First-principles data

AgCu3S2 in #4 by a learned potential, at 300 K with vibrations, on a structure that the potential relaxed and DFT didn't → volume at 300 K with vibrations by a learned potential 16.05 Å³ per atom
KMgBS3 in #198 by a learned potential, at 300 K with vibrations, on a structure that the potential relaxed and DFT didn't → volume at 300 K with vibrations by a learned potential 23.93 Å³ per atom
RhZr3Te3 in #176 by a learned potential, at 300 K with vibrations, on a structure that the potential relaxed and DFT didn't → volume at 300 K with vibrations by a learned potential 28.52 Å³ per atom
AgCdBr3 in #161 by a learned potential, at 300 K with vibrations, on a structure that the potential relaxed and DFT didn't → volume at 300 K with vibrations by a learned potential 27.16 Å³ per atom
Tl4Te3 in #220 by a learned potential, at 300 K with vibrations, on a structure that the potential relaxed and DFT didn't → volume at 300 K with vibrations by a learned potential 31.80 Å³ per atom
filled skutterudite SrOs4As12 by a learned potential, at 300 K with vibrations, on a structure that the potential relaxed and DFT didn't → volume at 300 K with vibrations by a learned potential 18.48 Å³ per atom
Li4PdHg2Cd in #139 by a learned potential, at 300 K with vibrations, on a structure that the potential relaxed and DFT didn't → volume at 300 K with vibrations by a learned potential 16.49 Å³ per atom
Tb3HgTl2 in #123 by a learned potential, at 300 K with vibrations, on a structure that the potential relaxed and DFT didn't → volume at 300 K with vibrations by a learned potential 26.09 Å³ per atom
Sm3Er3Tl2 in #229 by a learned potential, at 300 K with vibrations, on a structure that the potential relaxed and DFT didn't → volume at 300 K with vibrations by a learned potential 27.76 Å³ per atom
NaLiTe in #129 by a learned potential, at 300 K with vibrations, on a structure that the potential relaxed and DFT didn't → volume at 300 K with vibrations by a learned potential 25.16 Å³ per atom [experiment: NaLiTe (Pnma): volume 25.07 Å³/atom (diffraction)]
Y2WOs3Al8 in #63 by a learned potential, at 300 K with vibrations, on a structure that the potential relaxed and DFT didn't → volume at 300 K with vibrations by a learned potential 16.94 Å³ per atom
Ca3Au4Zn2Ga5 in #71 by a learned potential, at 300 K with vibrations, on a structure that the potential relaxed and DFT didn't → volume at 300 K with vibrations by a learned potential 19.37 Å³ per atom